Calculated properties

## zinc-blende HgSe [F-43m]
AM05 results
remark: doubtful
G_Hill: 11.64 GPa
VRH-averaged elastic modulus E: 32.42 GPa
stiffness matrix element C11: 58.28 GPa
stiffness matrix element C12: 46.53 GPa
stiffness matrix element C44: 18.34 GPa
Poisson's ratio from the Hill-averaged bulk and shear moduli: 0.393
experiment: shear modulus 14.8 GPa (isotropic average of measured elastic constants), C11 61 GPa (300 K), C12 43.1 GPa (at 300 K, by pulse-echo sound-velocity measurements), C44 22 GPa (at 300 K, by pulse-echo sound-velocity measurements), Poisson's ratio 0.361 (isotropic average of measured elastic constants)

## Rb3Bi [P63/mmc], (0001) surface, 5.8 Å film
LDA results
remark: doubtful: it includes the strain energy of another functional's geometry
surface energy: 0.22 J m⁻²

## ZrSSe [#156], isolated sheet, 2 layers
LDA results
remark: doubtful
VBM depth below vacuum: 6.02 eV

## lead(II) selenide [#63], isolated sheet, 2 layers
HSE06@PBE results
theoretical bandgap energy: 1.57 eV
experiment: bulk PbSe (halite, Fm-3m): band gap 0.27 eV

## gallium(III) arsenide, (110) face, 6.0 Å film
WC results
VBM depth below vacuum: 5.05 eV
experiment: ionisation energy 5.47 eV ((110) face, 300 K, photoelectric threshold)

## TlSe-type thallium indium diselenide, (101) face, 10.4 Å film
PBE results
VBM depth below vacuum: 4.75 eV

## ScCoSn [Fmmm]
PBEsol results
magnetic moment per atom: 0.00 μB/atom

## Ba3GeO5 [#140], neutral Ba monovacancy (10-fold site), 36-atom cell, from the pure elements
LDA results
energy of formation: 7.78 eV

## Na3TlTe3 [#221]
PBE results
bulk modulus B_0: 21 GPa

## ordered Mg0.5Zn0.5O [#166], (11-20) face, 9.1 Å film
PBE0@PBE results
electron affinity: 3.15 eV

## ordered Ge0.25Si0.75C [#8], (010) face, 7.1 Å film
PET-OMat-S (machine-learned potential) results
surface energy: 0.96 J m⁻²

## Y2C2IBr, isolated sheet
PBEsol results
formation enthalpy: -1.12 eV atom⁻¹

## ZrTiSi4 [P2/c], (001) surface, 8.5 Å film
PBEsol results
average DOS within approximately ±0.2 eV of the Fermi level: 0.555 states/eV per atom

## ordered PbTe0.25S0.75 [#221]
PBEsol results
remark: doubtful: the cell and its end members may not have kept one structure
alloy formation enthalpy from the Fm-3m parent compounds PbS and PbTe: 72.56 meV/atom

## germanium diselenide [#164]
rev-vdW-DF2 results
a-axis length: 3.624 Å
unit cell dimension c: 6.055 Å
D_calc: 5.559 g/cm3
mean NN distance: 2.589 Å
mean spacing of neighbouring layers: 6.055 Å
experiment: GeSe2 (amorphous): density 4.22 g/cm³

## M'-type yttrium tantalate, (010) face, 5.4 Å film
LDA results
VBM depth below vacuum: 7.80 eV

## CuAsS, thin (001)-oriented layer, about 11 Å thick, with Bi for the outermost As
PBE+D4 results
WF: 4.21 eV

## MnCrAl2O4Cl4 [#42], isolated sheet, 2 layers
LDA+U results
magnetic moment per atom: 0.58 μB/atom

## Cs2PbSnI4Br2 [#47]
revPBE+D3(BJ) results
effective mass of electrons: 0.11 m0

## WMo3Te4SSe3 [Pm]
LAK results
remark: doubtful
effective mass of electrons: 0.93 m0

## Ge2N2O [#36]
PET-OMat-S (machine-learned potential) results
average volume per atom: 14.3 Å^3/atom
experiment: volume 13.68 Å³/atom (diffraction)

## CdZnSb4 [F222], (110) surface, 9.2 Å film
vdW-DF-cx results
remark: doubtful: it includes the strain energy of another functional's geometry
surface energy: 0.56 J m⁻²

## half-Heusler MgCuSn
LDA results
remark: doubtful: it includes the strain energy of another functional's geometry
formation enthalpy: -0.22 eV atom⁻¹

## ordered PtS0.25Se1.75 [#6], As atom occupying a Se lattice site (site 5 of 5), 7.14% As
LDA results
average DOS within approximately ±0.4 eV of the Fermi level: 0.240 states/eV per atom

## Cu3Sb, (100) film, about 9 Å thick, with Ag for the outermost Cu
r2SCAN results
WF: 4.37 eV

## TiAlO3 [R-3], Zr substituting for Ti, 1 in 8
PBE results
average DOS within approximately ±0.4 eV of the Fermi level: 0.240 states/eV per atom
spin polarization near the Fermi level: 75.39 %
net magnetic moment of the simulation cell (spin only): 8 Bohr magnetons
max. atomic spin moment m_s: 0.775 Bohr magnetons

## Pt4S4Te3Se, sheet
optB88-vdW results
remark: doubtful: the cell and its end members may not have kept one structure
mixing enthalpy ΔH_mix with respect to PtSSe and PtSTe in the same 2D structure: -0.983 meV/atom

## delafossite CuGaO2 [R-3m], (11-20) surface, 7.4 Å film
optB88-vdW results
theoretical direct band gap: 0.524 eV
experiment: CuGaO2 (Pna21): optical gap 1.47 eV (at an unstated temperature, by diffuse reflectance, on a powder)

## TaNbMo2As8 [#1]
r2SCAN results
average DOS within approximately ±0.4 eV of the Fermi level: 0.400 states/eV per atom
alloy formation enthalpy from the Cm parent compounds NbMoAs4 and TaMoAs4: -0.227 meV/atom

## body-centered tetragonal indium, (110) face, 17.1 Å film
PBE results
remark: doubtful
average DOS within approximately ±0.2 eV of the Fermi level: 0.514 states/eV per atom

## CdHgSeTe [#156], (11-20) face, 6.6 Å film
PBEsol results
theoretical bandgap energy: 1.64 eV

## RbAuS [#63], (100) face, 6.6 Å film
PBEsol results
mean NN distance: 2.624 Å
geometric slab thickness excluding atomic radii: 3.498 Å
shortest interatomic distance: 2.310 Å